At the r2SCAN+D4 level, calomel (mercurous chloride) shows a lattice constant a of 4.465 Å and a lattice constant c of 11.014 Å. Measurements on it find a = 4.478, c = 10.91 Å (calomel, tetragonal).
At the r2SCAN0 level, C15 LuFe2 shows a volume of 17.5 Å³ per atom.
According to SCAN, diamond-cubic Ge [Fd-3m] has a TO phonon at Γ of 298 cm⁻¹ and a LO phonon at Γ of 298 cm⁻¹. Experiment gives it a zone-centre TO phonon of 300.7 cm⁻¹ (diamond, single crystal, 298 K, Raman scattering) and a zone-centre LO phonon of 300 cm⁻¹ (diamond, degenerate with TO).
According to r2SCAN+D4, D022 VPt3 [I4/mmm] has a lattice constant a of 3.851 Å and a lattice constant c of 7.888 Å. As measured, it has a = 3.86 Å (TiAl3 type (DO22)).
At the vdW-DF-cx level, rocksalt lithium bromide shows a bulk modulus of 28 GPa. Experiment gives it a bulk modulus of 24.27 GPa (NaCl structure, Murnaghan fit to 45 kbar, piston displacement compression).
According to CAM-B3LYP, cesium silver indium chloride double perovskite [Fm-3m] (lattice parameters and atomic positions from r2SCAN+rVV10) has a computed band gap of 5.14 eV.
At the rVV10 level, L12 Cu3Au [Pm-3m] shows a bulk modulus of 137 GPa. As measured, it has a bulk modulus of 152 GPa.
According to RPBE, Ti4Ni2O [Fd-3m] has a bulk modulus of 159 GPa.
According to LDA, tantalum (Ta) [Im-3m] has a lattice constant a of 3.253 Å. In the lab, it shows a = 3.303 Å (bcc, bulk).
At the r²SCAN level, tetragonal spinel lithium zinc niobate [P4322] (lattice parameters and atomic positions from r2SCAN+rVV10) (remark: of the electrons alone, at long wavelengths) shows a refractive index of 2.06 and a birefringence of 0.0423.
According to SCAN, bixbyite dysprosium oxide (remark: 4f levels left out) has a computed band gap of 4.45 eV. In experiments on it, the band gap is 5.0 eV.
At the revTPSS level, rhombohedral bismuth telluride shows a bulk modulus of 24 GPa. In the lab, Bi2Te3 (R-3m) shows a bulk modulus of 28.1 GPa (powder, equation-of-state fit below 3.2 GPa).
According to LC-ωPBE, defect chalcopyrite ZnGa2S4 [I-4] (on the r2SCAN structure) has a computed least direct gap of 8.51 eV.
At the RPBE level, rutile titanium dioxide shows a computed least direct gap of 1.87 eV. In experiments on it, the smallest direct gap is 3.2 eV (rutile).
At the HSEsol level, tetragonal BaC2 [I4/mmm] shows a computed least direct gap of 3.29 eV.
At the revPBE+D3 level, monoclinic Ga2S3 [Cc] shows a formation energy of -0.72 eV per atom. Experimentally, it has a formation enthalpy of -516 kJ/mol (298 K, thermochemical tables).
According to r2SCAN+D3, orthorhombic samarium aluminate has a volume of 10.3 Å³ per atom. Experimentally, SmAlO3 (Pnma) has a volume of 10.46 Å³/atom (diffraction).
At the r2SCAN0 level, lanthanum copper oxysulfide (LaCuOS) [P4/nmm] shows a formation energy of -2.41 eV per atom.
According to PBEsol, Reuss's bound, as under hydrostatic pressure, magnesite (magnesium carbonate) has a bulk modulus of 107 GPa. Measurements on it find a bulk modulus of 114 GPa (magnesite).
At the vdW-DF3-opt2 level, orthorhombic barium iodide [Pnma] shows a volume of 41.0 Å³ per atom. When it is measured, the volume is 42.18 Å³/atom (diffraction).
According to r²SCAN, Ba5(BO3)3F [Pnma] has a computed band gap of 4.55 eV. Experiment gives it an optical gap of 5.42 eV (orthorhombic, Sr5(BO3)3F type, single crystal, 80 K, optical absorption).
According to LAK, D022 titanium trialuminide [I4/mmm] has a lattice constant a of 3.837 Å and a lattice constant c of 8.588 Å. As measured, TiAl3 (I4/mmm) has a = 3.849 Å (tetragonal).
At the revPBE level, Li2WO3(TeO3) [P21/c] shows a lattice constant a of 5.491 Å, a lattice constant b of 13.538 Å, a lattice constant c of 8.723 Å and a cell angle β of 124.58 degrees.
At the GGA-PBE level, Cs2CdGe3S8 [P212121] shows a volume of 32.0 Å³ per atom. When it is measured, the volume is 28.32 Å³/atom (293 K, diffraction).
At the r2SCAN+rVV10 level, Lu2O3 [Ia-3] shows a lattice constant a of 10.328 Å. In experiments on Lu2O3 (Ia-3), a = 10.375 Å (C-type (cubic Mn2O3 type)).
At the G0W0@PBE level, cubic scandium oxide (at the r2SCAN geometry) shows a computed band gap of 6.34 eV. Measurements on it find a band gap of 6.0 eV (approximate).
According to r²SCAN, hexagonal phosphorus pentoxide [R3c] has a volume of 17.3 Å³ per atom. In the lab, it shows a volume of 14.48 Å³/atom (diffraction).
According to r2SCAN0, YVO4 [I41/amd] has a highest phonon at Γ with LO-TO splitting of 1014 cm⁻¹.
At the PET-OMATPES (a learned potential that was trained on r2SCAN), at its own relaxed structure and not DFT's level, rhodium silicide (RhSi) [P21/c] shows a formation energy of -0.80 eV per atom. As measured, RhSi (P213) has a formation enthalpy of -122.17 kJ/mol.
At the HSE level, Zr2Co [I4/mcm] shows a formation energy of -0.14 eV per atom. When it is measured, the formation enthalpy is -79.19 kJ/mol (298 K, direct synthesis calorimetry).
At the GGA-PBEsol level, SrIn2O4 [Pnma] shows a formation energy of -2.05 eV per atom.
At the r²SCAN level, FeSi-type osmium monosilicide [P213] shows a cohesive energy of 6.77 eV per atom.